Computed values

PBEsol predicts that BaMnSb$_2$ in #139 has an atomic volume of 29.0 Å^3/atom. Measurements on BaMnSb2 (I4/mmm) find a volume of 31.22 Å³/atom (diffraction).

PBE gives AlBGaN$_3$ in #156 (at 1.5 gigapascals) a computed bandgap of 3.23 eV.

HSE06 predicts that La$_2$N$_2$S$_2$Ti in #187 (at the lattice parameters of La$_2$ZrN$_2$S$_2$) has a computed min. direct gap of 0.604 eV.

r2SCAN predicts that Ba$_2$KO$_9$V$_3$ in #164 has a net spin moment of 0.00 μB/atom.

r2SCAN gives PbSn9 in C2 a D(E$_F$) of 0.413 states/eV per atom.

optB88-vdW predicts that CaGa$_2$ in #194 ((0001)-plane biaxial strain: +2%, cell clamped out of plane) has a computed bandgap of 0.00 eV.

PBE predicts that Ga5AlP3As3 in Pmm2 (-2% uniaxial strain along [001]) has an orientationally averaged effective hole mass (harmonic average) of 0.174 mₑ.

PET-OMat-S (machine-learned potential) gives CrN$_3$Ti$_4$ in #194 a compression modulus of 209 GPa.